Q: What does r2SCAN give for TbBS3 (Pna21)?
A: The low-frequency dielectric constant is 13.

Q: What does r2SCAN+U and HSE06 give for GeVMoO6 (Pc)?
A: The low-frequency dielectric constant is 25.

Q: What does r2SCAN+U and HSE06 give for Ba2 Co1 O6 Te1 (Fm-3m)?
A: The low-frequency dielectric constant is 16.

Q: What does r2SCAN give for As4 Ga4 S1 Zn1 (R3m)?
A: The low-frequency dielectric constant is 13.

Task: estimate the r2SCAN result for SrCaNF (R3m).
Answer: low-frequency dielectric constant 17

Task: estimate the r2SCAN and r2SCAN+rVV10 result for Se6 Sn1 Te2 (C2/m).
Answer: low-frequency dielectric constant 61

Experimentally, NaNO2 (Imm2) has a static permittivity of 8.
Q: What does r2SCAN give for ferroelectric NaNO2?
A: The low-frequency dielectric constant is 5.

Task: estimate the r2SCAN result for BaSrZn2O2Se2 (P3m1).
Answer: low-frequency dielectric constant 11

Task: estimate the r2SCAN+U and HSE06 result for Rb2CoF6 (Fm-3m).
Answer: low-frequency dielectric constant 5

Task: estimate the r2SCAN+U and HSE06 result for FeMoO4Cl (P4/nmm).
Answer: low-frequency dielectric constant 10

Task: estimate the r2SCAN result for monoclinic K3Na(SeO4)2.
Answer: low-frequency dielectric constant 7

Experiment gives PbS (Fm-3m) a static permittivity of 169 (298 K).
Q: What does r2SCAN and r2SCAN+rVV10 give for the lead sulfide PbS (I4/mmm)?
A: The low-frequency dielectric constant is 153.

Q: What does r2SCAN give for the silver zinc aluminum selenide AgZn2AlSe4 (I-42m)?
A: The low-frequency dielectric constant is 9.

Q: What does r2SCAN give for Cl1 Dy1 O3 Se1 (Pnma)?
A: The low-frequency dielectric constant is 8.

Task: estimate the r2SCAN+U and HSE06 result for the iron oxide Fe5O8 (C2/m).
Answer: low-frequency dielectric constant 17

Q: What does r2SCAN give for Bi2 Br1 O4 Pr1 (P4/mmm)?
A: The low-frequency dielectric constant is 31.

Task: estimate the r2SCAN and HSE06 result for the cesium copper zirconium fluoride Cs2Cu3ZrF12 (R-3m).
Answer: low-frequency dielectric constant 11

Q: What does r2SCAN+U and HSE06 give for the nickel indium fluoride NiInF6 (P-1)?
A: The low-frequency dielectric constant is 6.

Task: estimate the r2SCAN and r2SCAN+rVV10 result for Cl2 I2 Ta1 (Immm).
Answer: low-frequency dielectric constant 7

Q: What does r2SCAN give for As4 O9 Y2 (P-1)?
A: The low-frequency dielectric constant is 12.

Q: What does r2SCAN give for the lanthanum yttrium oxide La5Y11O24 (P1)?
A: The low-frequency dielectric constant is 14.

Task: estimate the r2SCAN result for Ba1 Cu2 S3 Se1 Si1 (P1).
Answer: low-frequency dielectric constant 10

Task: estimate the r2SCAN and r2SCAN+rVV10 result for the magnesium mercury telluride MgHg3Te4 (Pmn21).
Answer: low-frequency dielectric constant 16

Q: What does r2SCAN and r2SCAN+rVV10 give for Ba2Ca2BiSbSe (I4mm)?
A: The low-frequency dielectric constant is 35.

Q: What does r2SCAN give for orthorhombic perovskite BaHfS3?
A: The low-frequency dielectric constant is 48.

Q: What does r2SCAN+U and PBEsol+U give for the cerium chromium sulfide CeCrS3 (Pnma)?
A: The low-frequency dielectric constant is 23.

Task: estimate the r2SCAN result for the magnesium zinc sulfide MgZnS2 (Pmc21).
Answer: low-frequency dielectric constant 7

Q: What does r2SCAN give for Ba2WMoO8 (I-4)?
A: The low-frequency dielectric constant is 9.

Q: What does r2SCAN give for the lanthanum chromium oxide La2CrO6 (C2/c)?
A: The low-frequency dielectric constant is 17.

Experimentally, Bi2Te3 (rhombohedral layered (tetradymite type), R-3m) has a static permittivity of 360 (in the basal plane, earlier optical experiment quoted).
Q: What does r2SCAN and r2SCAN+rVV10 give for the bismuth telluride Bi2Te3 (R3m)?
A: The low-frequency dielectric constant is 41.

Q: What does r2SCAN and HSE06 give for the palladium gold fluoride PdAu2F8 (P21/c)?
A: The low-frequency dielectric constant is 4.

Task: estimate the r2SCAN and r2SCAN+rVV10 result for PdAu2F6 (P-1).
Answer: low-frequency dielectric constant 8